Simulation summary

Compound; Symmetry; Case; Theory; Remark; Result; measured
In5GaP4Sb2; C222; neutral antimony on the phosphorus site, 24-atom host supercell; HSE06; -; "calculated largest Eg near the Fermi energy 0.699 eV; calculated E_LUMO − E_HOMO 0.699 eV"; -
monoclinic Ba2BiTaO6; -; -; B3LYP; -; "calculated largest Eg near the Fermi energy 3.986 eV; calculated E_LUMO − E_HOMO 3.986 eV"; Ba2BiTaO6 (R-3): band gap = 3.2 eV (film, 40 nm, optical absorption)
Pb2CdS2Se; P1; tellurium-on-selenium substitution, substitution level 1/5; revPBE0+SOC; doubtful: it relaxed to a cell whose proportions differ from the given one's by over 8%; "calculated largest Eg near the Fermi energy 2.177 eV; calculated E_LUMO − E_HOMO 2.177 eV"; -
stannite-type copper zinc germanium selenide; -; -; LAK; doubtful; calculated largest Eg near the Fermi energy 0.381 eV; Cu2ZnGeSe4 (phase not stated): band gap = 1.6 eV (direct)
Ag2ZnSiO4; Pc; -; r²SCANh; -; "calculated largest Eg near the Fermi energy 1.923 eV; calculated E_LUMO − E_HOMO 1.923 eV"; -
delafossite silver aluminate; R-3m; -; HSE06; -; "calculated largest Eg near the Fermi energy 2.835 eV; calculated E_LUMO − E_HOMO 2.835 eV"; optical gap = 3.6 eV (powder, diffuse reflectance)
MoSTe; P3m1; Se substituting for S (site 1 of 3), 1 in 12; HSE06+D3(BJ); -; "calculated largest Eg near the Fermi energy 0.201 eV; calculated E_LUMO − E_HOMO 0.201 eV"; -
In2MnZr2S6; C2/m; -; HSEsol; not the ground state; "calculated largest Eg near the Fermi energy 0.915 eV; calculated E_LUMO − E_HOMO 0.915 eV; largest atomic spin magnetic moment 4.520 Bohr magnetons"; -
Pb4SeTe3; Pm; neutral Se-on-Te antisite (site 2 of 3), 32-atom cell; GW (G₀W₀@r²SCAN); -; "calculated largest Eg near the Fermi energy 0.693 eV; calculated E_LUMO − E_HOMO 0.693 eV"; -
zinc-blende aluminum antimonide; -; platinum-on-aluminum substitution, substitution level 1/27; DD-RSH-CAM; doubtful; "calculated largest Eg near the Fermi energy 0.507 eV; total magnetization of the cell 3 Bohr magnetons; largest atomic spin magnetic moment 0.601 Bohr magnetons"; undoped AlSb (F-43m): band gap = 1.65 eV (300 K)
SiSb4Te7; P-3m1; phosphorus-on-tellurium substitution (site 4 of 4), substitution level 1/28; BEEF-vdW; -; "calculated largest Eg near the Fermi energy 0.427 eV; calculated E_LUMO − E_HOMO 0.000 eV"; -
ordered CsYS1.5Te0.5; P3m1; neutral cesium self-interstitial, 32-atom host supercell; r²SCAN+D3(BJ)-ATM; -; "calculated largest Eg near the Fermi energy 1.410 eV; calculated E_LUMO − E_HOMO 0.000 eV"; -
LiNbO3-type zinc metatitanate; -; sodium-on-zinc substitution, substitution level 1/8; PBEsol; -; "calculated largest Eg near the Fermi energy 2.906 eV; calculated E_LUMO − E_HOMO 0.000 eV"; undoped ZnTiO3 (R-3): band gap = 3.06 eV
Ag2TlAlS4; I-4; -; HSE06; doubtful; calculated largest Eg near the Fermi energy 1.573 eV; -
Mg2InSbN4; Pmn2_1; bismuth-on-antimony substitution, substitution level 1/4; r2SCAN; -; "calculated largest Eg near the Fermi energy 1.257 eV; calculated E_LUMO − E_HOMO 1.257 eV"; -
YSc3Al4N8; Cm; neutral O interstitial, 48-atom cell; Hartree-Fock; -; "calculated largest Eg near the Fermi energy 9.766 eV; calculated E_LUMO − E_HOMO 9.766 eV"; -
wurtzite ZnSe; P63mc; Si substituting for Se, 1 in 18; PBEsol; -; "calculated largest Eg near the Fermi energy 0.796 eV; calculated E_LUMO − E_HOMO 0.000 eV"; undoped ZnSe (wurtzite, P63mc): band gap = 2.8 eV (300 K, direct)
ordered Rb0.5K0.5CdAs; P-3m1; -; HSE12; -; "calculated largest Eg near the Fermi energy 0.736 eV; calculated E_LUMO − E_HOMO 0.736 eV"; -
BaTiP2S8; P-3; As substituting for P, 1 in 6; HSE06; -; "calculated largest Eg near the Fermi energy 1.485 eV; calculated E_LUMO − E_HOMO 1.485 eV"; -
beta-cristobalite silica; I-42d; iridium-on-silicon substitution, substitution level 1/16; HSE06; doubtful; calculated largest Eg near the Fermi energy 2.839 eV; undoped SiO2 (phase not stated): band gap = 9.0 eV (indirect)
ilmenite-type zinc metastannate; R-3; carbon-on-zinc substitution, substitution level 1/8; HSE06; -; "calculated largest Eg near the Fermi energy 1.760 eV; calculated E_LUMO − E_HOMO 1.545 eV"; undoped ZnSnO3 (R-3): optical gap = 3.7 eV (at an unstated temperature, by optical absorption)
2H-copper aluminum oxide; -; -; MS2; -; "calculated largest Eg near the Fermi energy 1.976 eV; calculated E_LUMO − E_HOMO 1.976 eV"; -
NaCa2AgBr6; R3; indium-on-calcium substitution (site 1 of 2), substitution level 1/6; HSE06; -; "calculated largest Eg near the Fermi energy 2.009 eV; calculated E_LUMO − E_HOMO 0.935 eV; total magnetization of the cell 1 Bohr magnetons; largest atomic spin magnetic moment 0.413 Bohr magnetons"; -
Pb8Sn2S5Se5; P-1; -; HSE06; -; "calculated largest Eg near the Fermi energy 0.370 eV; calculated E_LUMO − E_HOMO 0.370 eV"; -
PdSe2 (palladium diselenide); P2_1/c; -; DD-RSH-CAM; -; "calculated largest Eg near the Fermi energy 1.159 eV; calculated E_LUMO − E_HOMO 1.159 eV"; PdSe2 (Pbca): band gap = 0.4 eV (thermal gap)
Sr2ZrGeO6; Fm-3m; -; HSE06; -; "calculated largest Eg near the Fermi energy 5.971 eV; calculated E_LUMO − E_HOMO 5.971 eV"; -
Rb2MoO2S2; C2/c; W substituting for Mo, 1 in 4; HSE06; -; "calculated largest Eg near the Fermi energy 3.292 eV; calculated E_LUMO − E_HOMO 3.292 eV"; -
CsLi2Br3; P-4m2; tellurium-on-bromine substitution (4-fold site), substitution level 1/24; DD-PBE0; doubtful; calculated largest Eg near the Fermi energy 3.114 eV; -
MgIn2SnO6; R3; neutral xenon interstitial, 40-atom host supercell; HSE06; -; "calculated largest Eg near the Fermi energy 2.958 eV; calculated E_LUMO − E_HOMO 2.958 eV"; -
P2S7; P-1; neutral P vacancy (site 1 of 2), 36-atom cell; TPSSh; -; "calculated largest Eg near the Fermi energy 1.255 eV; calculated E_LUMO − E_HOMO 1.255 eV; total magnetization of the cell 1 Bohr magnetons; largest atomic spin magnetic moment 0.346 Bohr magnetons"; -
HfGeO4; I41/a; Cu substituting for Hf, 1 in 8; RS-DDH; doubtful: the run may have ended in a false, metastable or unconverged electronic or spin state; "calculated largest Eg near the Fermi energy 3.725 eV; calculated E_LUMO − E_HOMO 0.483 eV; total magnetization of the cell 1 Bohr magnetons; largest atomic spin magnetic moment 1.085 Bohr magnetons"; -
K2ZnBr4 (potassium tetrabromozincate); P2_1/m; -; PBE0; -; "calculated largest Eg near the Fermi energy 5.705 eV; calculated E_LUMO − E_HOMO 5.705 eV"; -